Computed values

Formula  Space group  System  Theory  Remark  Calculated VBM–CBM gap [eV]  expt.
scheelite-type CaMoO4  I41/a  -  PBE0@PBE  -  5.9  band gap = 3.87 eV (powder, optical band gap)
SnSi4C5  Imm2, #44  -  LDA  -  0.9  -
MgHgSe2  C2/m  -  B3LYP  -  2.1  -
MgZn4Se3Te2  Cm, #8  +2% biaxial strain in the (001) plane, other dimensions held  HSE06  -  2.1  -
Nb4W  I4/m  -  HSE12  -  0.0  -
In3Al2P2As3  R3m, #160  -  r2SCAN  -  0.9  -
AgPbSeF  P4/nmm, #129  -1% biaxial strain in the (001) plane  HSE06  -  2.0  -
Zn2Y2Cu2As3P  Cm, #8  -1% biaxial strain in the (001) plane  r2SCANh+SOC  -  0.4  -
Mo3Te2SSe3  Cm  -  HSE06  -  1.3  -
Mg7CdO8  Pmmm  -  HSE06  -  4.7  -
Zn5Tl2S8  I-4m2, #119  -  HSE06  -  1.7  -
InAl3SbAs3  P3m1, #156  -  PBEsol  -  0.4  -
InGa3P2Sb2  R3m, #160  -  HISS+SOC  doubtful: so small a gap may close between the k-points  0.1  -
Ba2Bi2O5  Ima2, #46  -  HSEsol+SOC  -  0.8  -
Co2C  Pnnm  -1.2% uniaxial strain along [100]  r2SCAN  -  0.0  -
In2CuGa3O6  C2/m, #12  +3% biaxial strain in the (001) plane, other dimensions held  PBEsol  -  0.0  -